Within DFT (PBEsol), ferruccite (NaBF4) (+2.4% uniaxial deformation along [001]) is found to have a unit-cell parameter a of 6.829 Å, a lattice constant b of 6.127 Å, a unit-cell parameter c of 6.999 Å, a volumetric mass density of 2.490 g/cm^3, a mean nearest-neighbor separation of 1.572 Å and a min. Na–1NN distance of 2.378 Å. In the lab, NaBF4 (Cmcm) shows a = 6.842, b = 6.272, c = 6.795 Å (293 K, synchrotron powder XRD, on the paper's own axes). In the lab, unstrained NaBF4 (ferruccite, Cmcm) shows a density of 2.507 g/cm³ (calculated from X-ray cell).
Within DFT (r2SCAN), Pb2HfNbO6 (I4/mmm) is found to have a unit-cell parameter a of 5.792 Å, a unit-cell parameter c of 8.197 Å, a volumetric mass density of 9.444 g/cm^3 and a mean nearest-neighbor separation of 2.198 Å.
Within DFT (PBEsol), CsGeBiBr6 (P312) is found to have a unit-cell parameter a of 7.252 Å, a unit-cell parameter c of 8.040 Å, a volumetric mass density of 4.054 g/cm^3 and a mean nearest-neighbor separation of 2.890 Å.
C2N4O4Te3 (C2/c) (-2.4% uniaxial deformation along [010]) was studied in HSE06+D3, where its unit-cell parameter a equals 14.43 Å, its lattice constant b equals 8.922 Å, its unit-cell parameter c equals 9.232 Å, its volumetric mass density equals 3.637 g/cm^3, its mean nearest-neighbor separation equals 1.506 Å and its min. O–1NN distance equals 1.228 Å.